Formula	Symmetry	Functional	E_f [eV per atom]	experimental value
NiSi2	Fm-3m	DFT (r2SCAN)	-0.35	formation enthalpy -87.7 kJ/mol (thermochemical value of Oelsen and Samson-Himmelstjerna)